Benchmark for wurtzite InN (P63mc)

Formation energy
- calculated, PET-OMat (a learned potential that was trained on PBE), at its own relaxed structure and not DFT's: 0.09 eV/atom
- calculated, PBEsol: -0.026 eV/atom
- calculated, r2SCAN: -0.1 eV/atom
- calculated, PET-OMat-S+D3(BJ) (machine-learned potential): -0.051 eV/atom
- calculated, PBE: 0.105 eV/atom
- calculated, BLYP: 0.189 eV/atom
- calculated, LAK: -0.152 eV/atom
- calculated, MACE-MPA-0 (machine-learned potential): 0.029 eV/atom
- calculated, HSE06: 0.069 eV/atom
- calculated, PET-OMAD-S+D3(BJ) (machine-learned potential): -0.07 eV/atom
- calculated, PBE0: 0.048 eV/atom
- calculated, LDA: -0.207 eV/atom
- calculated, vdW-DF-cx: -0.029 eV/atom
- calculated, rev-vdW-DF2: -0.023 eV/atom
- experiment: -4.8 kcal/mol, or -0.104 eV/atom (formation enthalpy, 298 K)
- experiment: -21 kJ/mol, or -0.109 eV/atom (formation enthalpy, wurtzite, 298 K)
- experiment: -4.2 kcal/mol, or -0.0911 eV/atom (formation enthalpy, 298 K)
- experiment: -17.6 kJ/mol, or -0.0912 eV/atom (formation enthalpy, wurtzite, 298 K)

C12
- calculated, PBE0: 112 GPa
- calculated, PET-MAD-S 1.6+D3(BJ) (machine-learned potential): 115.7 GPa
- calculated, PBE: 92.6 GPa
- calculated, HSEsol: 121 GPa
- calculated, PET-OMAD-S+D3(BJ) (machine-learned potential): 112 GPa
- calculated, PW91: 94.36 GPa
- calculated, PBEsol: 107.1 GPa
- calculated, r2SCANh: 115 GPa
- calculated, HSE06: 111 GPa
- calculated, r2SCAN: 109.9 GPa
- calculated, LDA: 114.3 GPa
- calculated, LAK: 99.6 GPa
- calculated, PET-OMat-S (machine-learned potential): 84.21 GPa
- calculated, B3LYP: 95.5 GPa
- experiment: 104 GPa (wurtzite, 300 K)

Lattice constant c
- calculated, r2SCAN+D3: 5.703 Å
- calculated, vdW-DF3-opt2: 5.752 Å
- calculated, rev-vdW-DF2: 5.76 Å
- calculated, optB86b-vdW: 5.753 Å
- calculated, r2SCAN: 5.728 Å
- calculated, MS2: 5.723 Å
- calculated, r2SCAN+D4: 5.705 Å
- calculated, vdW-DF-cx: 5.73 Å
- calculated, LDA: 5.663 Å
- calculated, PBE0: 5.7 Å
- calculated, PBEsol: 5.714 Å
- calculated, HSE06: 5.699 Å
- calculated, PBE: 5.789 Å
- calculated, optB88-vdW: 5.78 Å
- experiment: 5.71 Å (wurtzite)
- experiment: 5.69 Å (wurtzite, 298 K)
- experiment: 5.692 Å
- experiment: 5.74 Å (wurtzite)

Bulk modulus
- calculated, CHGNet 0.3.0 (machine-learned potential): 93.94 GPa
- calculated, optB88-vdW: 124.2 GPa
- calculated, PBE: 121.3 GPa
- calculated, PET-MAD-S 1.6+D3(BJ) (machine-learned potential): 142.8 GPa
- calculated, PBEsol: 135.2 GPa
- calculated, r2SCAN+D3: 143 GPa
- calculated, PET-OMat, Reuss's bound at 300 K, on a structure that the potential relaxed and DFT didn't: 115 GPa
- calculated, PBE0: 145 GPa
- calculated, AM05: 132.5 GPa
- calculated, LDA: 144.4 GPa
- calculated, r2SCAN: 139.8 GPa
- calculated, rSCAN: 143.1 GPa
- calculated, SevenNet-0+D3(BJ) (machine-learned potential): 119.4 GPa
- calculated, HSE06: 144 GPa
- experiment: 125 GPa (wurtzite, X-ray diffraction)
- experiment: 139 GPa (wurtzite, X-ray)
- experiment: 126 GPa (powder)

Lattice constant a
- calculated, r2SCAN+D4: 3.538 Å
- calculated, PBE0: 3.536 Å
- calculated, HSEsol: 3.511 Å
- calculated, PBEsol: 3.537 Å
- calculated, HSE06: 3.538 Å
- calculated, rVV10: 3.597 Å
- calculated, SCAN: 3.541 Å
- calculated, PBE: 3.581 Å
- calculated, vdW-DF3-opt2: 3.554 Å
- calculated, r2SCAN0: 3.522 Å
- calculated, r2SCAN: 3.551 Å
- calculated, revPBE: 3.602 Å
- calculated, revPBE+D3: 3.553 Å
- calculated, LDA: 3.503 Å
- experiment: 3.53 Å (wurtzite, powder X-ray diffraction)
- experiment: 3.548 Å
- experiment: 3.544 Å

Band gap
- calculated, WC: 0.00 eV
- calculated, OFR2: 0.00 eV
- calculated, PBE: 0.00 eV
- calculated, PBE0: 1.35 eV
- calculated, r2SCAN: 0.07 eV
- calculated, HSE06: 0.69 eV
- calculated, LDA: 0.00 eV
- calculated, vdW-DF3-opt1: 0.00 eV
- calculated, PBEsol: 0.00 eV
- calculated, revTPSS: 0.00 eV
- calculated, revPBE: 0.00 eV
- calculated, GW (G0W0@HSE06): 0.90 eV
- calculated, mBJ: 0.81 eV
- calculated, optB88-vdW: 0.00 eV
- experiment: 0.7 eV (photoluminescence)
- experiment: 0.67 eV (direct)
- experiment: 0.69 eV (wurtzite, 298 K)
- experiment: 0.68 eV (300 K, direct)

Volume
- calculated, vdW-DF3-opt2: 15.73 Å³/atom
- calculated, PET-OMat-S (machine-learned potential): 16.09 Å³/atom
- calculated, PBE0: 15.43 Å³/atom
- calculated, PBE: 16.09 Å³/atom
- calculated, HSE06: 15.45 Å³/atom
- calculated, MS2: 15.53 Å³/atom
- calculated, PBEsol: 15.5 Å³/atom
- calculated, r2SCAN: 15.64 Å³/atom
- calculated, LDA: 15.1 Å³/atom
- calculated, HSEsol: 15.1 Å³/atom
- calculated, optB88-vdW: 16.29 Å³/atom
- calculated, HSE06+D3: 15.07 Å³/atom
- calculated, B3LYP: 15.97 Å³/atom
- calculated, PBEsol+D3(BJ): 15.21 Å³/atom
- experiment: 15.39 Å³/atom (diffraction)

Electron mobility at 300 K
- calculated, PBEsol on HSE06 bands+SOC: 4975 cm²/(V s)
- experiment: 3200 cm²/(V s) (wurtzite)
- experiment: 3100 cm²/(V s) (300 K)
- experiment: 3300 cm²/(V s)

Cohesive energy
- calculated, AFQMC, on the r2SCAN structure: 3.84 eV/atom
- calculated, r2SCAN: 3.69 eV/atom
- calculated, the RPA on formation and cohesion (on r2SCAN's orbitals): 3.66 eV/atom
- calculated, r2SCAN+rVV10: 3.87 eV/atom
- calculated, RPA, on the r2SCAN structure: 3.66 eV/atom
- experiment: 175 kcal/mol, or 3.79 eV per atom (wurtzite)

Electron mass
- calculated, HSE06+SOC: 0.074 m_e
- calculated, HSE06 with spin-orbit coupling where it matters, over all directions: 0.08 m_e
- experiment: 0.07 m_e (wurtzite, at band edge)